{"formula": "BiSbSe3", "case": "isolated sheet", "xc": "PBE+D3", "mean electron mass [m_e]": 0.12}
{"formula": "ScGaAl2O6", "sg": "R3", "case": "R3 order with 50% unlike pairs", "xc": "DFT (PBE)", "mean electron mass [m_e]": 0.46}
{"formula": "Ga3AlN4", "sg": "Cm", "xc": "DFT (PBEsol)", "mean electron mass [m_e]": 0.21}
{"formula": "MgZnSe2 (magnesium zinc selenide)", "sg": "Cm, #8", "case": "ε_[001] = -1.2%, uniaxial", "xc": "GLLB-SC", "mean electron mass [m_e]": 0.19}
{"formula": "Cd2Zn3SeTe4", "sg": "R3m", "case": "-2.4% uniaxial strain along [1-100]", "xc": "DFT-LDA", "mean electron mass [m_e]": 0.06}
{"formula": "Ca2HfSnO6 (calcium hafnium tin oxide)", "sg": "P4/mmm, #123", "xc": "DFT (PBE)", "mean electron mass [m_e]": 0.31}
{"formula": "Zn2InAl3O8 (zinc indium aluminum oxide)", "sg": "R-3m, #166", "case": "+3.6% shear, axes [1-100] and [0001]", "xc": "DFT (PBEsol)", "mean electron mass [m_e]": 0.30}
{"formula": "In3AlO6", "sg": "Cm", "xc": "DFT (PBE)", "mean electron mass [m_e]": 0.19}
{"formula": "Ge2SSe", "sg": "R-3m, #166", "xc": "LAK", "remark": "doubtful: the gap is so narrow that the bands may be inverted", "mean electron mass [m_e]": 0.11}
{"formula": "Mg2CdZnTe4 (magnesium cadmium zinc telluride)", "sg": "R3m, #160", "xc": "DFT-LDA", "mean electron mass [m_e]": 0.12}
{"formula": "Be2ZnF6 (beryllium zinc fluoride)", "sg": "C222, #21", "xc": "TPSS", "mean electron mass [m_e]": 0.80}
{"formula": "F2LuSe2Y", "sg": "R-3m, #166", "xc": "DFT (PBEsol)", "mean electron mass [m_e]": 0.51}
{"formula": "O6Si2SnZn", "sg": "C2/c, #15", "case": "(100) biaxial strain, ε = +1.5%", "xc": "rSCAN", "mean electron mass [m_e]": 1.15}
{"formula": "Al4As4In3P3", "sg": "R3m, #160", "case": "at a pressure of 4.5 GPa", "xc": "DFT (PBEsol)", "mean electron mass [m_e]": 0.35}
{"formula": "cubic perovskite strontium titanate", "case": "uniaxial [110] strain of +2.4%, laterally clamped", "xc": "r2SCAN meta-GGA", "mean electron mass [m_e]": 0.61, "experiment": "SrTiO3 (Pm-3m): electron mass = 1.8 mₑ (roughly, a density-of-states mass, at light doping, below 9 K, from the electronic specific heat, on Nb-doped single crystals)"}
{"formula": "CuH12N2O6Sn", "sg": "P-1, #2", "xc": "r2SCAN+D3(BJ)", "remark": "doubtful", "mean electron mass [m_e]": 3.58}
{"formula": "antimony selenide", "sg": "Pnma, #62", "case": "ε_[001] = -4.5%, uniaxial", "xc": "PBE+D3(BJ)", "mean electron mass [m_e]": 0.23, "experiment": "unstrained Sb2Se3 (Pnma): electron mass = 2.2 m_e"}
{"formula": "SrCaZr2O6 (strontium calcium zirconium oxide)", "sg": "Imm2, #44", "xc": "revPBE", "mean electron mass [m_e]": 0.74}
{"formula": "Rb2KVO8", "sg": "I-42m", "xc": "DFT (PBEsol)", "mean electron mass [m_e]": 3.48}
{"formula": "AsGePPb", "sg": "R3m, #160", "xc": "rev-vdW-DF2", "remark": "doubtful: the gap is so narrow that the bands may be inverted", "mean electron mass [m_e]": 0.06}
{"formula": "CsCl-type cesium bromide", "case": "at a pressure of 1 GPa", "xc": "PBE+D3(BJ)", "mean electron mass [m_e]": 0.30}
{"formula": "SnBiInTe4 (tin bismuth indium telluride)", "case": "isolated sheet", "xc": "DFT (PBE)", "mean electron mass [m_e]": 0.27}
{"formula": "AlGaInLuO6", "sg": "Cm, #8", "xc": "DFT (PBE)", "mean electron mass [m_e]": 0.29}
{"formula": "Bi2STe2", "case": "isolated sheet, +3.6% uniaxial strain along the shortest lattice vector", "xc": "r2SCAN meta-GGA", "mean electron mass [m_e]": 0.11}
{"formula": "Ga4AlNP4", "sg": "R3m", "xc": "r2SCAN meta-GGA", "mean electron mass [m_e]": 0.17}
{"formula": "Ca-Mg-Bi compound CaMg2Bi2", "sg": "P-3m1, #164", "xc": "DFT (PBE)", "mean electron mass [m_e]": 0.03}
{"formula": "Ga3AlP4 (gallium aluminum phosphide)", "sg": "Cm, #8", "xc": "r2SCAN+D3(BJ)", "remark": "doubtful", "mean electron mass [m_e]": 0.33}
{"formula": "cubic cesium thallium trichloride", "sg": "Fm-3m, #225", "case": "ε_[111] = -3%, uniaxial", "xc": "DFT-LDA", "mean electron mass [m_e]": 0.20}
{"formula": "MgZnO2 (magnesium zinc oxide)", "sg": "R-3m, #166", "case": "(0001) biaxial strain, ε = -1%", "xc": "WC", "mean electron mass [m_e]": 0.26}
{"formula": "Li3AgO3", "sg": "P42/mnm", "xc": "r2SCAN meta-GGA", "mean electron mass [m_e]": 1.20}
{"formula": "Sc2InN3 (scandium indium nitride)", "sg": "P-3m1, #164", "case": "ε_[0001] = -2%, uniaxial", "xc": "DFT-LDA", "mean electron mass [m_e]": 0.53}
{"formula": "GaAlSb2", "sg": "Cm", "case": "+6.75% shear strain between [100] and [010]", "xc": "RPBE", "remark": "doubtful", "mean electron mass [m_e]": 0.04}